Crystal	Space group	System	Theory	Remark	Result	lab value
trigonal NbMoN2	P3m1	-	DFT (PBE)	-	DOS within ~0.2 eV of E_F 0.595 states/eV per atom; ⟨v_F⟩ 3.172 10⁵ m/s	-
SnCO4	C2	at 7.5 GPa	HSE06 hybrid DFT	-	theoretical minimum direct band gap 2.873 eV	-
tetragonal HfTeF2	P4/mmm	(001)-plane biaxial strain: +1%	PET-MAD-S 1.6 (machine-learned potential)	-	lowest q = 0 optical phonon frequency ν_opt (minus sign if imaginary) 43.08 cm⁻¹	-
Pb2ZnH6	I4/mmm	-	DFT (PBEsol)	-	cell parameter a 3.535 angstrom; c 16.20 angstrom; calculated density 7.968 g cm⁻³; nearest-neighbor distance averaged over all atoms 2.033 angstrom	-
rhombohedral PtNi3Si8	R-3m	-	DFT (PBE)	-	volume per atom 14 Å³ per atom	-
rhombohedral NaPO3 (sodium metaphosphate)	R-3c	-	HSE06@PBE	-	theoretical minimum direct band gap 5.821 eV	-
tetragonal TaP4	P4/mmm	-	LAK	-	DOS within ~0.4 eV of E_F 0.351 states/eV per atom	-
trigonal TaVS2Se2	P3m1	pressure: 1.5 GPa	vdW-DF-C09	-	DOS within ~0.2 eV of E_F 0.697 states/eV per atom; spin polarization near the Fermi level -7.21 %; largest local spin magnetic moment μ_spin 0.633 Bohr magnetons	-
Ti2Ag	I4/mmm	at 3 GPa	DFT (PBEsol)	-	DOS within ~0.2 eV of E_F 0.727 states/eV per atom; ⟨v_F⟩ 3.277 10⁵ m/s	-
monoclinic aluminium niobate	C2/m	under biaxial strain of +4.5% in the (100) plane, other dimensions fixed	optB86b-vdW	doubtful	directionally averaged hole effective mass (harmonic mean) 4.325 m_e	-
orthorhombic RuNiCu	Fmm2	-	DFT-LDA	-	theoretical energy band gap 0.0 eV	-
fluorite-type NbH2	Fm-3m	-	DFT (PBE)	-	DOS within ~0.2 eV of E_F 0.336 states/eV per atom; ⟨v_F⟩ 5.378 10⁵ m/s; Voigt–Reuss–Hill shear modulus 81.50 GPa; polycrystalline Young's modulus (Hill) 212.4 GPa; elastic tensor component C11 274.4 GPa; elastic tensor component C12 132.2 GPa	-
monoclinic SiGe5N8	Pm	[001] axis strained uniaxially by +0.75%	PET-OMAD-S (machine-learned potential)	-	strain energy per atom 0.437 meV per atom; uniaxial stress σ (positive in tension) 1.606 GPa	-
body-centered cubic potassium metal	-	pressure: 4 GPa	AM05	-	volume per atom 45 Å³ per atom	K (Im-3m) at ambient pressure: volume 75.62 Å³/atom (diffraction)
hexagonal HfRhGe	P-62m	-	r2SCAN meta-GGA	-	cell parameter a 6.570 angstrom; c 3.913 angstrom; calculated density 12.06 g cm⁻³; nearest-neighbor distance averaged over all atoms 2.603 angstrom	a = 6.591, c = 3.882 Å (X-ray powder diffraction)
hexagonal HfCo6Ge4Si2	P-6m2	(11-20)-plane biaxial strain: -2%	r2SCAN meta-GGA	-	volume per atom 12 Å³ per atom	-